Calculated properties

We ran r2SCAN meta-GGA on Al<sub>2</sub>YN<sub>3</sub> [Cm, monoclinic] (keeping the InAl<sub>2</sub>N<sub>3</sub> lattice) and found that its calculated electronic band gap is 2.97 eV.
When Co<sub>9</sub>NbTaTi [P4mm, tetragonal] (under biaxial strain of +1% in the (001) plane) is calculated with PET-OMat-S (machine-learned potential), the volume per atom is 11.9 A^3/atom.
When L11 CuPt is calculated with r2SCAN meta-GGA, the volume per atom is 13.6 A^3/atom.
We ran DFT-LDA on B2 AlSc (remark: without LO-TO splitting) and found that its maximum zone-center phonon frequency (no LO-TO splitting) is 296 cm-1.
When PdNiSi [F-43m, cubic] is calculated with PET-OMat-S (machine-learned potential), the volume per atom is 14.1 A^3/atom.
We ran PET-OMat-S (machine-learned potential) on Hf<sub>4</sub>C<sub>3</sub>N [R-3m, rhombohedral] (under biaxial strain of +2.4% in the (11-20) plane) and found that its volume per atom is 12.8 A^3/atom.
We ran vdW-DF on Sn<sub>2</sub>Si<sub>3</sub>CGe<sub>4</sub> [Imm2, orthorhombic] (under biaxial strain of +2% in the (001) plane) and found that its D(E) averaged from about 0.2 eV below to about 0.2 eV above E<sub>F</sub> is 0.117 states/eV per atom, its strain energy per atom is 6.441 meV per atom and its mean in-plane stress σ<sub>∥</sub> (positive = tensile) is 2.092 GPa.
We ran DFT-LDA on In2S3 [I41/amd] (-1.5% biaxial strain in the (001) plane) and found that its lattice strain Δd/d<sub>0</sub> of the (001) planes is 2.019 %.
We ran PET-OMat-S (machine-learned potential) on TiCo [R-3m, rhombohedral] and found that its volume per atom is 13.6 A^3/atom.
We ran PBE0@PBE on Na<sub>2</sub>ClBr [R-3m, rhombohedral] and found that its calculated direct band gap is 6.090 eV.
We ran DFT (PBEsol) on ZnPdTi<sub>2</sub> [P4/mmm, tetragonal] (under biaxial strain of -1% in the (001) plane) and found that its volume per atom is 15.1 A^3/atom.
We ran DFT (PBEsol) on ZnTe [F-43m, cubic] (under biaxial strain of +3% in the (001) plane) and found that its lowest optical phonon frequency at Γ (imaginary shown as negative) is 176.4 cm-1.
When MnFe [P4/mmm] (-3% biaxial strain in the (100) plane) is calculated with DFT-LDA (remark: doubtful), the D(E) averaged from about 0.2 eV below to about 0.2 eV above E<sub>F</sub> is 1.388 states/eV per atom, the mean carrier speed at the Fermi energy is 3.465 10⁵ m/s, the strain energy per atom is 43.54 meV per atom and the mean in-plane stress σ<sub>∥</sub> (positive = tensile) is -24.51 GPa.
We ran DFT (PBEsol) on Na2Ti3Cl8 [R3m] and found that its formation energy from the elements is -1.64 eV per atom.
We ran PBE+U on NbSnCrO<sub>6</sub> [R3, rhombohedral] and found that its magnetic moment per atom is 0.11 μB/atom.
We ran DFT (PBEsol) on sidorenkite (MnNa<sub>3</sub>CPO<sub>7</sub>) (under uniaxial strain of -0.8% in the [010] direction) and found that its volume per atom is 11.9 A^3/atom. As measured, unstrained MnNa3CPO7 (P21/m) has a volume of 12.04 Å³/atom (diffraction).
We ran PET-OMAD-S (machine-learned potential) on Cu<sub>2</sub>CsBr<sub>3</sub> [Cmcm, orthorhombic] (under uniaxial strain of -0.5% in the [010] direction) and found that its strain energy per atom is 0.020 meV per atom and its applied uniaxial stress (σ > 0 for tension) is -0.049 GPa.
We ran DFT (PBEsol) on Ni<sub>9</sub>LaMg<sub>2</sub> [R-3m, rhombohedral] ((0001) biaxial strain, ε<sub>∥</sub> = +1%, ε<sub>⊥</sub> = 0) and found that its average nearest-neighbor distance ⟨d<sub>NN</sub>⟩ is 2.495 Å, its d<sub>min</sub>(Ni–first shell) is 2.378 Å and its longest Ni bond length in the first coordination shell is 2.458 Å.
When HfGeSi<sub>2</sub>O<sub>8</sub> [I-4m2, tetragonal] (under biaxial strain of -3% in the (001) plane) is calculated with DFT (PBEsol), the electron effective mass m* is 0.37 m_0.
When SnSi<sub>11</sub> [P-4m2, tetragonal] is calculated with DFT (PBEsol), the second-order elastic constant C<sub>33</sub> is 143.7 GPa, the second-order elastic constant C<sub>44</sub> is 66.21 GPa, the Poisson's ratio from the Hill-averaged bulk and shear moduli is 0.236, the theoretical Vickers hardness (H<sub>v</sub>, empirical model) is 8.452 GPa, the longitudinal acoustic velocity (polycrystalline average) is 7.603 km s⁻¹ and the S-wave velocity of the polycrystalline material is 4.466 km s⁻¹.
We ran DFT (PBE) on AlGa<sub>4</sub>P<sub>5</sub> [Cm, monoclinic] (under biaxial strain of +2% in the (001) plane) and found that its calculated electronic band gap is 1.39 eV.
We ran PET-MAD-S 1.6 (machine-learned potential) on PbSiC<sub>2</sub> [P3m1, trigonal] and found that its second-order elastic constant C<sub>44</sub> is 71.15 GPa, its Poisson's ratio from the Hill-averaged bulk and shear moduli is 0.245, its longitudinal acoustic velocity (polycrystalline average) is 5.919 km s⁻¹, its S-wave velocity of the polycrystalline material is 3.442 km s⁻¹ and its elastic Debye temperature θ<sub>D</sub> is 469.7 K.
When rock-salt GaN [Fm-3m] is calculated with PW91, the orientationally averaged effective hole mass (harmonic average) is 0.632 m_0. In experiments on GaN (P63mc), the hole mass is 0.6 m_e (300 K).
When TiO<sub>2</sub>-B (under biaxial strain of +1.5% in the (001) plane) is calculated with GFN1-xTB (tight binding), the volume per atom is 10.8 A^3/atom. In experiments on unstrained TiO2 (P42/mnm), the volume is 10.41 Å³/atom (diffraction).